When NbO<sub>5</sub>Ta (P2/m, No. 10) ((100) plane strained biaxially by -1%) is calculated with SevenNet-0 (machine-learned potential), the strain energy is 2.223 meV atom⁻¹ and the mean biaxial stress (tension positive) is -2.787 GPa.

We ran rigid-ion Morse (force field) on Mg2ZrO4 (Fd-3m) and found that its lowest q = 0 optical phonon frequency ν<sub>opt</sub> (minus sign if imaginary) is 143.7 1/cm.

We ran DFT (PBEsol) on AsBInN (P3m1, No. 156) and found that its lowest q = 0 optical phonon frequency ν<sub>opt</sub> (minus sign if imaginary) is 91.73 1/cm.

We ran PET-OMat-S (machine-learned potential) on LiBiGe2O6 (P4/mmm) (at 9 GPa) (remark: without LO-TO splitting) and found that its highest phonon wavenumber at q = 0 (without LO–TO splitting) is 889 1/cm.

When O<sub>6</sub>Sc<sub>3</sub>Y (R3, No. 146) ((11-20) plane strained biaxially by +3%) is calculated with PET-OMat-S (machine-learned potential), the strain energy is 16.74 meV atom⁻¹ and the mean biaxial stress (tension positive) is 6.740 GPa.

We ran PW91 on C<sub>4</sub>Si<sub>2</sub>TaTi<sub>5</sub> (P-3m1, No. 164) (remark: doubtful: it includes the strain energy of another functional's geometry) and found that its ΔE<sub>f</sub> is -0.87 eV/atom.

We ran DFT (PBE) on MgS (F-43m) and found that its mean atomic volume is 23.1 Å3/atom. In the lab, MgS (Fm-3m) shows a volume of 17.61 Å³/atom (diffraction).

We ran DFT (r2SCAN) on F<sub>12</sub>LiNi<sub>3</sub>Rb<sub>2</sub> (C2/m, No. 12) and found that its maximum spin magnetic moment on a single atom is 0.920 μB.

We ran DFT (PBEsol) on AlGa<sub>2</sub>N<sub>3</sub> (Cmc2<sub>1</sub>, No. 36) (+3.6% strain along the [010] axis, no transverse cell relaxation) and found that its lowest q = 0 optical phonon frequency ν<sub>opt</sub> (minus sign if imaginary) is 151.2 1/cm, its direction-averaged optical dielectric constant is 5.484 and its directionally averaged long-wavelength refractive index is 2.342.

When ordered Ta<sub>0.5</sub>Nb<sub>0.5</sub>O<sub>2</sub> (Pmmm, No. 47) (+0.5% uniaxial deformation along [010]) is calculated with DFT (r2SCAN), the length of lattice vector a is 2.874 angstrom, the b-axis lattice constant is 7.037 angstrom, the lattice constant c is 7.011 angstrom, the ρ is 7.912 g cm⁻³, the mean nearest-neighbor separation is 2.008 angstrom and the distance from niobium to the closest atom in its first coordination shell is 2.004 angstrom.

We ran DFT (LDA) on mu-Co<sub>6</sub>Nb<sub>7</sub> and found that its DOS within ~0.4 eV of E<sub>F</sub> is 1.064 states/eV per atom.

When AlO<sub>3</sub>Y (R-3c, No. 167) (+1.5% uniaxial deformation along [0001]) is calculated with DFT (PBE), the direction-averaged optical dielectric constant is 4.231. In experiments on unstrained AlO3Y (orthorhombic distorted perovskite (Pbnm), Pnma), the electronic permittivity is 3.7 (single crystal, along c, 300 K, spectroscopic ellipsometry).

We ran rev-vdW-DF2 on MoPtTi<sub>2</sub> (Fm-3m, No. 225) (remark: doubtful) and found that its DOS within ~0.2 eV of E<sub>F</sub> is 0.362 states/eV per atom.

We ran SevenNet-l3i5+D3(BJ) (machine-learned potential) on O<sub>2</sub>Sn (P-3m1, No. 164) and found that its ΔE<sub>f</sub> is -1.56 eV/atom. In experiments on O2Sn (tetragonal, P42/mnm), the formation enthalpy is -580.7 kJ/mol (298 K).

We ran DFT (PBE) on AlBiLaO<sub>6</sub>Sc (R3, No. 146) (+3.6% [11-20]/[1-100] shear strain) and found that its strain energy is 3.919 meV atom⁻¹ and its shear stress is 2.595 GPa.

When MgO<sub>6</sub>Zn<sub>5</sub> (P3m1, No. 156) ((10-10) plane strained biaxially by -0.8%) is calculated with rigid-ion Morse (force field), the mean atomic volume is 11.6 Å3/atom.

When Mn2SSe (R-3m) is calculated with PET-OMat-S (machine-learned potential), the lowest q = 0 optical phonon frequency ν<sub>opt</sub> (minus sign if imaginary) is 111.4 1/cm.

We ran DFT (PBEsol) on BiTe<sub>4</sub>V (P2/m, No. 10) and found that its calculated band gap is 0.00 eV.

When westerveldite (AsFe) is calculated with DFT (r2SCAN) (remark: doubtful), the DOS within ~0.2 eV of E<sub>F</sub> is 0.088 states/eV per atom.

When ordered Ge<sub>0.5</sub>SiSn<sub>0.5</sub>C (Cm, No. 8) is calculated with rSCAN, the DOS within ~0.2 eV of E<sub>F</sub> is 0.055 states/eV per atom.

When Co<sub>3</sub>GeS<sub>2</sub>Sn (R-3m, No. 166) (non-spin-polarized) is calculated with DFT (r2SCAN), the DOS within ~0.4 eV of E<sub>F</sub> is 0.542 states/eV per atom.

We ran DFT (PBEsol) on BiInS<sub>2</sub> (P-6m2, No. 187) (P = 3 GPa) (remark: doubtful) and found that its DOS within ~0.2 eV of E<sub>F</sub> is 0.276 states/eV per atom.

We ran PBE+D3(BJ) on AuO2 (Cmcm) (+3% biaxial strain in the (001) plane) and found that its DOS within ~0.2 eV of E<sub>F</sub> is 0.771 states/eV per atom, its strain energy is 13.01 meV atom⁻¹ and its mean biaxial stress (tension positive) is 5.137 GPa.

When rhombohedral GeSe is calculated with DFT (PBE), the ρ is 5.362 g cm⁻³, the mean nearest-neighbor separation is 2.673 angstrom, the length of lattice vector a is 3.971 angstrom, the lattice constant c is 10.31 angstrom and the average distance from the Se site to its 3 nearest neighbors is 2.673 angstrom. Experimentally, it has c = 10.01 Å (powder XRD). Experimentally, GeSe (Pnma) has a density of 5.6 g/cm³.

When ordered Sn<sub>0.5</sub>Ge<sub>0.5</sub>O<sub>2</sub> (Cmmm, No. 65) (+2.4% uniaxial deformation along [010]) is calculated with DFT (PBEsol), the mean atomic volume is 11.0 Å3/atom.

When rock-salt CsH (Fm-3m, No. 225) is calculated with DFT (PBEsol), the ρ is 3.627 g cm⁻³, the mean nearest-neighbor separation is 3.130 angstrom, the length of lattice vector a is 6.259 angstrom and the average distance from the Cs site to its 6 nearest neighbors is 3.130 angstrom. Measurements on CsH (Fm-3m) find a density of 3.42 g/cm³ (cubic, 298 K) and a = 6.39 Å (powder, 300 K).

We ran DFT (r2SCAN) on rhombohedral GeTe ((0001) plane strained biaxially by -2.4%) and found that its mean atomic volume is 27.4 Å3/atom. Measurements on unstrained GeTe (Fm-3m) find a volume of 27.16 Å³/atom (diffraction).

We ran rev-vdW-DF2 on NiAs-type PtSn (-1.5% uniaxial deformation along [0001]) and found that its mean atomic volume is 21.2 Å3/atom. When unstrained PtSn (P63/mmc) is measured, the volume is 19.91 Å³/atom (diffraction).

When CSi (P6<sub>3</sub>/mmc, No. 194) is calculated with rev-vdW-DF2, the length of lattice vector a is 3.097 angstrom, the lattice constant c is 6.999 angstrom, the ρ is 2.291 g cm⁻³ and the mean nearest-neighbor separation is 1.788 angstrom. As measured, CSi (phase not stated) has a density of 3.16 g/cm³ (ceramic, 293 K, sintered).

When As<sub>5</sub>GaIn<sub>5</sub>N (P3m1, No. 156) is calculated with MACE-MPA-0 (machine-learned potential) (remark: without LO-TO splitting), the highest phonon wavenumber at q = 0 (without LO–TO splitting) is 515 1/cm.

We ran DFT (PBEsol) on LiYCu4 (F-43m) (-2.25% uniaxial strain along [110], other dimensions held) and found that its DOS within ~0.2 eV of E<sub>F</sub> is 0.589 states/eV per atom, its strain energy is 3.342 meV atom⁻¹ and its applied uniaxial stress (σ > 0 for tension) is -3.471 GPa.

We ran PBE+D3(BJ) on MoSeTe (P3m1) and found that its calculated minimum direct energy gap is 0.722 eV.